Computed values

1. Ta5W4Ru, (110) film, about 9 Å thick, with Cu for the outermost Ru: HSEsol electronic density of states near the Fermi level (within about 0.2 eV) 0.567 states/eV per atom
2. Ag3Ti2 (P4/nmm, no. 129): r²SCAN+SOC calculated energy gap 0.0 eV
3. Cd6S5Se (P2/m, no. 10), neutral H at an interstitial site, relative to the pure elements, supercell of 48 atoms: r²SCAN formation energy 0.8 eV
4. ordered SnS1.2Se0.8 (C2/m, no. 12), atomically thin sheet, number of layers: 1: HSE06+D3 calculated minimum direct band gap 1.877 eV [experimental value: bulk SnS1.2Se0.8 (alloy, P-3m1): band gap = 1.71 eV (300 K, piezoreflectance)]
5. ordered Hf0.5Zr1.5N (P-3m1, no. 164), neutral Zr-on-Hf antisite defect, calculated in a cell of 36 atoms: HSE06 electronic density of states near the Fermi level (within about 0.4 eV) 0.555 states/eV per atom
6. (10-10)-oriented Sn2AuSb surface (R-3m, no. 166), thickness t = 7.3 Å: OFR2 electron work function 4.2 eV
7. ordered Hg0.6Zn0.4Te (F222, no. 22), substitutional As on the Te site (site 2 of 3), substitution level 1/15: BEEF-vdW (remark: doubtful: it includes the strain energy of another functional's geometry) energy of substitution 1.0 eV
8. (10-10)-oriented Al6Sc2Y surface (P6/mmm, no. 191), thickness t = 13.4 Å: r²SCAN+SOC electron work function 4.5 eV
9. SnZr3Te8 (P63mc, no. 186), neutral Zr-site vacancy, relative to the pure elements, supercell of 24 atoms: SevenNet-l3i5 (machine-learned potential) formation energy 2.7 eV
10. Rh2KAs2 (I4/mmm, no. 139): HSE06 electronic density of states near the Fermi level (within about 0.2 eV) 0.240 states/eV per atom
11. (010)-oriented Mo2BaF8 surface (Immm, no. 71), thickness t = 12.5 Å: WC (remark: not the ground state) CBM depth below vacuum 3.9 eV
12. L21 AlCo2Ta, substitutional Mn on the Al site, substitution level 1/8: PBEsol electronic density of states near the Fermi level (within about 0.4 eV) 0.566 states/eV per atom, spin polarisation in the vicinity of the Fermi level -0.92 %, total magnetization of the cell 19.7 Bohr magnetons, maximum site-projected spin moment 3.351 Bohr magnetons
13. (110)-oriented AgAuMg2 surface (Fm-3m, no. 225), thickness t = 9.2 Å: SevenNet-l3i5 (machine-learned potential) surface formation energy 0.6 J/m^2
14. B2 AlNi (Pm-3m, no. 221): WC electronic density of states near the Fermi level (within about 0.4 eV) 0.427 states/eV per atom
15. Al2GaInSb4 (Amm2, no. 38), substitutional Zn on the Ga site (site 2 of 2), substitution level 1/4: PET-MAD-S 1.6 (machine-learned potential) energy of substitution 0.2 eV
16. Pd4YMg3 (P4/mmm, no. 123), neutral Mg-site vacancy (site 3 of 3), calculated in a cell of 32 atoms: r²SCAN average outward relaxation of the first-neighbor shell around the defect -0.044 angstrom, maximum host-atom displacement Δr_max 0.053 angstrom
17. Mg6PSe5 (R3m, no. 160), widely separated impurity pair: PET-OMat-S (machine-learned potential) pair binding energy (negative = bound) 0.817 eV
18. TaCo2 (Fd-3m), Li substituting for Ta, 1 in 8: HSE06 electronic density of states near the Fermi level (within about 0.4 eV) 0.455 states/eV per atom, spin polarisation in the vicinity of the Fermi level 10.33 %, maximum site-projected spin moment 2.269 Bohr magnetons
19. (101)-oriented AgSr8 surface (I4/mmm, no. 139), thickness t = 8.4 Å: PBEsol surface formation energy 0.4 J/m^2
20. PbCaSr2Se4 (P2/m, no. 10), substitutional Al on the Pb site, substitution level 1/4: DD-RSH-CAM (remark: doubtful: a hybrid seldom loses a moment, so this one has probably kept a false state from its start) calculated maximum bandgap in the neighbourhood of the Fermi energy 1.795 eV, calculated ε(lowest unoccupied) − ε(highest occupied) 0.000 eV, total magnetization of the cell 0.000 Bohr magnetons, maximum site-projected spin moment 0.000 Bohr magnetons
21. Al2CuAgSe4 (I-42m, no. 121), substitutional Zn on the Al site, with 25% zinc: r²SCAN calculated maximum bandgap in the neighbourhood of the Fermi energy 1.226 eV, calculated ε(lowest unoccupied) − ε(highest occupied) 0.000 eV
22. BiZr (P213, no. 198), neutral interstitial Zr, calculated in a cell of 32 atoms: PBEsol electronic density of states near the Fermi level (within about 0.4 eV) 0.586 states/eV per atom
23. chalcopyrite MgGeAs2, substitutional P on the Ge site, substitution level 1/8: MACE-MPA-0 (machine-learned potential) energy of substitution 0.7 eV
24. SnCuPd2 (P4/mmm, no. 123), neutral Cu-site vacancy, calculated in a cell of 32 atoms: OFR2 electronic density of states near the Fermi level (within about 0.4 eV) 0.383 states/eV per atom
25. NaCaVO4 (Cmcm), W substituting for V, 1 in 4: r²SCAN+D3(BJ) energy of substitution 3.0 eV
26. B1 CaO: DD-r²SCANH calculated maximum bandgap in the neighbourhood of the Fermi energy 6.734 eV, calculated ε(lowest unoccupied) − ε(highest occupied) 6.734 eV [experimental value: band gap = 7.0 eV (NaCl type, approximate value)]
27. PbAgNa2Cl6 (R3, no. 146), neutral Cl-site vacancy (site 2 of 2), relative to the pure elements, supercell of 30 atoms: BEEF-vdW (remark: doubtful: it includes the strain energy of another functional's geometry) formation energy 0.6 eV
28. (110)-oriented AlCoIrMg surface (F-43m, no. 216), thickness t = 12.6 Å: HSE06 (remark: doubtful) electron work function 4.2 eV
29. (100)-oriented YLaS3 surface (P21/m, no. 11), thickness t = 15.6 Å: PBEsol surface formation energy 0.6 J/m^2
30. (100)-oriented Ni2SrSi surface (Pmmn, no. 59), thickness t = 7.9 Å: r²SCAN+rVV10 electron work function 3.4 eV
31. MnLi2TeO6 (C2, no. 5), neutral Li-site vacancy (6-fold site), calculated in a cell of 30 atoms: PBEsol+DMFT largest paramagnetic-state d-shell local moment at long times 2.906 Bohr magnetons, largest unscreened (instantaneous) d-shell local moment 3.131 Bohr magnetons
32. RaSb2O6 (C2/m, no. 12): PET-MAD-S 1.6 (machine-learned potential) mean atomic volume 16 Å³ per atom